Calculated properties

titanium oxide TiO₂ [No. 137] by AM05 → volume 9.7 Å³/atom [lab value: TiO2 (P42/mnm): volume = 10.41 Å³/atom (diffraction)]
NbO2 [I41/amd], -1% biaxial strain in the (110) plane by LDA → volume 11.3 Å³/atom [lab value: unstrained NbO2 (I41/a): volume = 11.59 Å³/atom (diffraction)]
lithium vanadium oxide Li₃VO₄ [No. 31], ε_biax = +0.75% in the (001) plane by PBEsol → volume 10.6 Å³/atom [lab value: unstrained Li3VO4 (Pmn21): volume = 10.65 Å³/atom (diffraction)]
Sc2TaNbSe6 [R3], +3% biaxial strain in the (0001) plane by PBE → volume 23.4 Å³/atom
wurtzite CSn, initial structure: wurtzite by PBE → volume 16.4 Å³/atom
ordered Zr₀.₅Ti₀.₅O₂ [No. 119] by LDA → volume 12.4 Å³/atom
zinc blende Si₀.₅Ge₀.₅ [No. 216], pressurized to 4 GPa by PBEsol → volume 20.3 Å³/atom
C₅Si₃ [No. 215] by PET-MAD-S 1.6 (machine-learned potential) → volume 9.1 Å³/atom